First-principles data

Task: estimate the BEEF-vdW result for the (010) BaMo$_2$F$_8$ surface (Immm, no. 71) (12.5 Å film) (remark: not the ground state).
Answer: IP 5.36 eV

Task: estimate the DFT (PBEsol) result for the (100) Ba$_2$UCuO$_6$ surface (I4/m, no. 87) (5.7 Å film).
Answer: IP 4.38 eV

Task: estimate the HISS result for the (010) GdSeO$_3$Cl surface (Pnma, no. 62) (7.0 Å film).
Answer: IP 8.72 eV

Task: estimate the DFT-LDA result for the (010) ordered PbS$_{0.2}$Se$_{0.4}$Te$_{0.4}$ surface (I4mm, no. 107) (9.3 Å film).
Answer: IP 4.78 eV

Task: estimate the BEEF-vdW result for the (001) PbO$_2$ surface (Pnma, no. 62) (14.1 Å film) (remark: doubtful: the cells may differ in a second way, such as a distortion that only some of them made, so their differences needn't come from the stated change).
Answer: IP 8.14 eV

Task: estimate the HSE12 result for the (001) surface of gamma-CsPbI3 (Pnma) (8.8 Å film).
Answer: IP 6.38 eV
In the lab, CsPbI3 (orthorhombic perovskite, Pnma) shows an ionisation energy of 6.25 eV (film, UPS with fitted band onset).

Task: estimate the MS0 result for a 2D form of AuI (C2/m, no. 12) (4 layers).
Answer: IP 4.74 eV

Q: What does HSE06 hybrid DFT give for a (010) thin film of ordered Ga$_{0.5}$Al$_{0.5}$N (about 8 Å thick, with B for the outermost Ga)?
A: The IP is 5.93 eV.